Calculations on NbTi$_2$MoS$_8$ in P-6m2 (under uniaxial strain of -1.6% in the [11-20] direction) with PBE+D3(BJ) yield a volume of 18 Å³/atom.

With SevenNet-l3i5 (machine-learned potential), we obtain for Pb$_2$Zr$_2$N$_3$F$_3$ in Pmmm a volume of 15 Å³/atom.

Measurements on MnSe (P63mc) find a volume of 24.70 Å³/atom (diffraction). With PET-OMat-S (machine-learned potential), we obtain for MnSe in R-3m a volume of 20 Å³/atom.

With rev-vdW-DF2, we obtain for TaSbBr in P3m1 a volume of 24 Å³/atom.